First-principles data

formula; space group; system; method; remark; result; lab value
cesium arsenide (Cs₂As₃); Fddd, No. 70; (111) facet; DFT-r2SCAN; -; surface energy σ 0.17 J/m^2; -
indium gallium antimonide (InGa₂Sb₃); Cmc2₁, No. 36; -; r2SCANh; -; calculated bandgap energy 0.74 eV; -
cesium nickel telluride (CsNi₂Te₃); R3̄m, No. 166; -; r2SCAN+rVV10; -; bulk elastic modulus 27 GPa; -
Ca₈Hf₃GeO₁₆; P2₁/m, No. 11; (211̄) facet; DFT-r2SCAN; -; surface energy σ 0.91 J/m^2; -
KNaLa₂V₂O₈; P2₁/m, No. 11; -; DFT-r2SCAN; -; bulk elastic modulus 104 GPa; -
K3Sr2Ca2Bi3F20; Amm2; -; DFT-r2SCAN; -; bulk elastic modulus 72 GPa; -
MgTa36Si17C18; P-6m2; -; DFT-r2SCAN; -; "rigidity modulus 119 GPa; tensile modulus 305 GPa"; -
V2TeO7; P213; (100) surface; DFT-r2SCAN; -; surface energy σ 0.11 J/m^2; -
Sr₂LaCu₂ZnSi₃; Cmcm, No. 63; -; DFT (LDA); -; net magnetization 0.00 μB per atom; -
praseodymium nickel bromide (Pr₂Ni₂Br); P6₃/mmc, No. 194; -; r2SCAN+rVV10; -; "Wulff-averaged surface energy 0.94 J/m^2; fractional area of the dominant set of symmetry-equivalent faces on the Wulff polyhedron 35 %; degree of flatness of the equilibrium particle shape 1.92; Wulff shape elongation 1; Wulff shape sphericity Ψ 0.89; E_form (5 nm NP) -0.664 eV per atom"; -
scandium rhodium sulfide (Sc₃RhS₆); C2/c, No. 15; -; r2SCAN+D4; -; "density 3.59 g/cc; ΔE vs. competing phases 47 meV per atom"; -
Nb-Re-Os compound Nb₅Re₂Os; I4/mmm, No. 139; (112) facet; DFT-r2SCAN; -; surface energy σ 3.10 J/m^2; -
wurtzite magnesium telluride; -; point defect Sb_Te; r2SCAN, against HSE06's band edges; -; "donor ionisation energy (EC − ED) 2.67 eV; dopant acceptor ionization energy EA − EV 1.16 eV; distance of the deepest charge transition level from the closer band edge 1.16 eV"; -
Sc₂Hf₃Ir₃Cu₂Sn₂Sb₃; R3m, No. 160; -; DFT-r2SCAN; -; r2SCAN electronic dielectric constant 16.91; -
aluminum trichloride (AlCl₃); C2/m, No. 12; NSP calculation; DFT-r2SCAN; -; average volume per atom 23.4 Å³/atom; AlCl3 (C2/m): volume 22.09 Å³/atom (diffraction)
potassium indium iridium oxide (K₁₅In₇Ir₈O₃₀); Cm, No. 8; -; DFT-r2SCAN; -; E_f -1.41 eV per atom; -
MgTiNb₇Ge₄C₆; Pm, No. 6; temperature: 900, phases: crystal; DFT-r2SCAN; -; AIMD crystal volume at 900 K 14.92 Å³/atom; -
CsY₂Zr₂NbN₆; P3̄m1, No. 164; -; r2SCAN+rVV10; -; bulk elastic modulus 167 GPa; -
Tm₃CuGeS₇; P6₃, No. 173; (112̄2) facet; DFT-r2SCAN; may be polar; surface energy σ 0.75 J/m^2; -
NaLiLaRuSi; P4/nmm, No. 129; -; a learned potential, on a structure that the potential relaxed and DFT didn't; -; "V_MLIP (MLIP-relaxed geometry, not DFT-relaxed) 24.68 Å³/atom; MLIP formation energy (MLIP-relaxed structure, no DFT relaxation) -0.395 eV per atom; MLIP energy above competing phases (MLIP-relaxed structure, no DFT relaxation) 77 meV per atom"; -
indium tin oxide (In₂SnO₅); Pnma, No. 62; -; DFT-r2SCAN; -; "rigidity modulus 64 GPa; tensile modulus 173 GPa"; -
Ba₃Si₆O₁₂N₂; Cm, No. 8; (221̄) facet; DFT-r2SCAN; -; surface energy σ 0.98 J/m^2; -
Pd₂IrSbTe₂; Pnma, No. 62; (013) facet; DFT-PBEsol; -; E_vac − EF 4.75 eV; -
Sr2PdO3; Imm2; -; r2SCAN+rVV10; -; "density 6.13 g/cc; E_coh per atom 5.15 eV per atom"; Sr2PdO3 (Immm): density 6.06 g/cm³ (X-ray density, X-ray powder diffraction)